Computed values

Q: What does TM give for Ba₃SSe₂ (Immm)?
A: The direction-averaged hole mass mh (harmonic mean) is 0.550 m0.

Task: estimate the DFT (r2SCAN) result for AgCuZnSiSe4 (I-4) (+1% biaxial strain in the (100) plane) (remark: without LO-TO splitting).
Answer: maximum zone-center phonon frequency (no LO-TO splitting) 398 cm⁻¹

Task: estimate the DFT-PBEsol result for Ba₂Mg₂As₂O (P6₃/mmc).
Answer: direction-averaged hole mass mh (harmonic mean) 0.508 m0, GH 31.04 GPa, aggregate Young's modulus Y (VRH) 77.70 GPa, elastic stiffness coefficient c11 94.03 GPa and elastic stiffness coefficient c12 46.99 GPa

Task: estimate the r2SCAN-L result for cubic calcium zirconium hexafluoride (Fm3̄m).
Answer: calculated direct band gap 7.053 eV

Q: What does DFT (r2SCAN) give for xenotime-type lutetium(III) phosphate (uniaxial [001] strain of -1.5%)?
A: The ΔE vs. the undeformed cell is 2.758 meV per atom and the applied uniaxial stress (σ > 0 for tension) is -5.209 GPa.

Q: What does ωB97X give for Al₄NP₃ (P4̄m2)?
A: The calculated bandgap energy is 6.51 eV.

Task: estimate the PET-OMAD-S+D3(BJ) (machine-learned potential) result for ordered AlAs₀.₄Sb₀.₆ (I4̄m2) (-1% isotropic strain within the (001) plane).
Answer: V/N 25.5 Å³ per atom

Q: What does DFT (r2SCAN) give for wurtzite-stannite Cu₂CdSiSe₄ (uniaxial [100] strain of -1%) (remark: without LO-TO splitting)?
A: The maximum zone-center phonon frequency (no LO-TO splitting) is 414 cm⁻¹.

Task: estimate the optB86b-vdW result for Ni5GeAs (P4/mmm).
Answer: calculated bandgap energy 0.00 eV

Q: What does rVV10 give for BBr3 (P63/m)?
A: The calculated direct band gap is 3.760 eV.

Q: What does DFT (r2SCAN) give for WCrSi₂C₄ (P3m1) (using the WMoSi₂C₄ cell parameters)?
A: The lowest Γ-point phonon frequency excluding acoustic modes (imaginary reported as negative) is 76.53 cm⁻¹.

Task: estimate the BEEF-vdW result for Cd₃In₃Bi₃SeS₂ (Cm).
Answer: formation enthalpy -0.25 eV per atom

Q: What does r2SCAN+D3(BJ)-ATM give for the zirconium selenide ZrSe₅ (Cmcm) (-2.4% axial strain along [001] at fixed cross-section)?
A: The ΔE vs. the undeformed cell is 3.899 meV per atom and the applied uniaxial stress (σ > 0 for tension) is -2.030 GPa.

Q: What does MACE-MPA-0 (machine-learned potential) give for intermetallic Ru₄PtAl₅ (P4/mmm)?
A: The V/N is 13.7 Å³ per atom.

Q: What does DFT-PBEsol give for Na2AcYTe2S2 (P2/m) (remark: doubtful)?
A: The electron effective mass is 0.44 m0.

Task: estimate the r2SCAN+D3(BJ) result for Ti₂PtS₄Se₂ (P3m1).
Answer: V/N 20.1 Å³ per atom

Task: estimate the DFT (r2SCAN) result for intermetallic TiTa₃ (C2/m).
Answer: V/N 17.8 Å³ per atom

Q: What does DFT-PBEsol give for TiCrNiAl (F-43m)?
A: The elastic stiffness coefficient c12 is 148.1 GPa, the elastic stiffness coefficient c44 is 86.60 GPa, the largest atomic spin magnetic moment is 1.026 Bohr magnetons, the Poisson's ratio (Voigt–Reuss–Hill average) is 0.351, the longitudinal sound velocity vl (polycrystalline) is 6.317 km s⁻¹ and the aggregate shear-wave velocity VS is 3.029 km s⁻¹.

Q: What does hybrid DFT (HSE06) give for AgGaTe2 (P1) (remark: doubtful: it relaxed to a cell whose proportions differ from the given one's by over 8%)?
A: The V/N is 33.6 Å³ per atom.
In experiments on AgGaTe2 (I-42d), the volume is 29.51 Å³/atom (diffraction).

Q: What does DFT-PBEsol give for BaAg₂HfSe₃S (P1) (remark: without LO-TO splitting)?
A: The maximum zone-center phonon frequency (no LO-TO splitting) is 353 cm⁻¹.

Task: estimate the r2SCAN+rVV10 result for anti-ReO3 tricopper nitride (uniaxial [111] strain of +3%).
Answer: V/N 13.5 Å³ per atom
Measurements on unstrained Cu3N (Pm-3m) find a volume of 13.87 Å³/atom (diffraction).

Q: What does HSEsol give for intermetallic Cu₄PtAl₅ (P4/mmm)?
A: The calculated bandgap energy is 0.00 eV.

Q: What does HISS+SOC give for the tantalum niobium germanide TaNbGe (Fmmm)?
A: The V/N is 16.6 Å³ per atom.

Task: estimate the PET-OMAD-S (machine-learned potential) result for ordered Sr₂Se₀.₅S₂.₅ (Cm).
Answer: compression modulus 43 GPa